Calculated properties

[DFT (PBE)] KNaTiF6 [F-43m]: unit-cell edge length a = 8.415 Å
[DFT (PBE)] PdNiSi2 [Pmc21]: density of states within about 0.2 eV of the Fermi energy = 0.279 states/eV per atom
[PET-OMat-S (machine-learned potential)] rutile VO2 [P42/mnm] (remark: doubtful: it relaxed to a cell whose proportions differ from the given one's by over 8%): cell volume per atom = 10.3 Å^3/atom [measured: volume 9.77 Å³/atom (diffraction)]
[DFT (PBEsol)] ZrCuSiAs(100) slab [P4/nmm], 9.1 Å thick: density of states within about 0.2 eV of the Fermi energy = 0.405 states/eV per atom
[HSE06 hybrid DFT] Sb2Te3, 2D slab: electron affinity χ = 4.34 eV
[DFT-LDA] AlPO4 [I-4], neutral Cu interstitial, under -1.5% of biaxial strain in the (001) plane, 48-atom cell, from the pure elements (remark: doubtful: it includes the strain energy of another functional's geometry): E_f = 4.01 eV
[MACE-MPA-0+D3(BJ) (machine-learned potential)] Cd2Zn3S3Se2(11-20) slab [R3m], 6.0 Å thick: surface energy γ = 0.55 J m-2
[SCAN] SrAlSi [P-6m2]: density of states within about 0.4 eV of the Fermi energy = 0.371 states/eV per atom
[r2SCAN meta-GGA] ordered ZnSe0.2Te0.8(11-20) slab [R3m], 8.5 Å thick: average nearest-neighbor distance = 2.540 Å, geometric slab thickness excluding atomic radii = 6.958 Å, minimum interatomic distance = 2.386 Å
[r2SCAN+D3(BJ)] In2GaSeS3 [P3m1]: ΔHf = -0.66 eV atom⁻¹
[HSE06 hybrid DFT] ordered GaSe0.5S0.5, V_S⁰ in a sheet, 32-atom simulation cell (remark: doubtful): ionization energy = 6.00 eV
[rev-vdW-DF2] Ti3TaAl8 [Imm2], neutral Ti vacancy (site 3 of 3), 24-atom cell, from the pure elements (remark: doubtful: it includes the strain energy of another functional's geometry): E_f = 1.87 eV
[MACE-MPA-0+D3(BJ) (machine-learned potential)] Zr3GeO8 [Cmmm], V_Zr⁰ (site 1 of 2), vs. pure elements, 24 atoms/cell: E_f = 15.31 eV
[DFT (PBE)] MoNbAs2(10-10) slab [P-3m1], 8.6 Å thick: work function Φ = 4.54 eV
[DFT (PBE)] LaAl6 [P4/nbm], Ba_La, sublattice concentration 1/4: density of states within about 0.4 eV of the Fermi energy = 0.292 states/eV per atom
[PBE+rVV10L] BiSb3Se2Te4, V_Te⁰ (site 1 of 4) in a sheet, 20-atom simulation cell (remark: doubtful): electron affinity χ = 4.26 eV